Within PET-OMAD-S (machine-learned potential), Sn$_4$SSe$_3$ (space group P4/mmm) (on the lattice of Pb4SSe3) (remark: without LO-TO splitting) is found to have a highest zone-center phonon of 148 cm⁻¹.

Within PBE, NaGdO2 (space group I41/amd) (+1% biaxial strain in the (001) plane) is found to have a largest spin moment on one atom of 6.799 μB, an energy relative to the unstrained cell of 1.741 meV/atom and a mean in-plane stress, positive in tension of 1.910 GPa.

In the lab, MgO (Fm-3m) shows a Young's modulus of 300 GPa (298 K). In the lab, MgO (periclase, Fm-3m) shows a shear modulus of 130.8 GPa (single crystal, 298 K, Hill average from single-crystal moduli). magnesium monoxide (MgO) (space group P4$_2$/mnm) was studied in LDA, where its shear modulus (Hill average) equals 36.49 GPa, its Young's modulus (Hill average) equals 99.56 GPa, its elastic constant C11 equals 130.7 GPa, its elastic constant C12 equals 107.1 GPa and its elastic constant C13 equals 108.8 GPa.

In experiments on unstrained Ni (Fm-3m), the band gap is 0 eV (a metal, no gap). Ni (space group Fm-3m) (+2.25% shear strain between [110] and [001]) was studied in r2SCAN, where its calculated band gap equals 0.00 eV.

A sheet of Ga2SeS (+2% biaxial strain in its plane) was studied in revPBE (remark: doubtful), where its electron affinity equals 4.21 eV.

Within GFN1-xTB (tight binding), Ge$_3$Si$_7$ (space group Cm) (-0.8% uniaxial strain along [010]) is found to have a calculated smallest direct gap of 0.551 eV.

Within LDA, MgGe$_2$ZrO$_5$ (space group P3m1) is found to have a hole mass (harmonic mean over directions) of 3.976 m_e.

Within PW91, Ag$_2$CeAs$_2$ (space group P$\bar{3}$m1) is found to have a calculated smallest direct gap of 0.475 eV.

Within PBEsol, CoIr$_2$NiSi$_4$ (space group Pm) (at 12 GPa) is found to have a calculated band gap of 0.00 eV.

Mo$_2$S$_3$Te (space group P3m1) (-0.75% uniaxial strain along [0001]) was studied in PBE+D3(BJ), where its lowest optical phonon at the zone centre (negative if imaginary) equals 36.54 cm⁻¹.

CsCrP$_2$Se$_7$ (space group C2) (-0.5% uniaxial strain along [100]) was studied in PBE, where its longest distance from P to its first shell of neighbours equals 2.325 Å and its mean transverse strain equals 0.156 %.

As measured, Mo (Im-3m) has a C44 of 111 GPa (single crystal, 298 K). Within PBE, Mo (space group Im-3m) is found to have an elastic constant C44 of 100.9 GPa.

Within bond-order (force field), Cd$_2$SeTe (space group R3m) is found to have a volume of 30.7 Å³ per atom.

Within HSEsol, K$_3$Cl$_2$I (space group P$\bar{6}$m2) (at 4 GPa) is found to have a calculated band gap of 4.51 eV.

Within HSE06, aluminum orthoniobate (AlNbO$_4$) (space group P$\bar{4}$2$_1$m) is found to have a calculated smallest direct gap of 4.281 eV.

Within r2SCAN, Ba2BiTaO6 (space group P4/mmm) (remark: doubtful: it includes the strain energy of another functional's geometry) is found to have a formation energy of -2.61 eV per atom.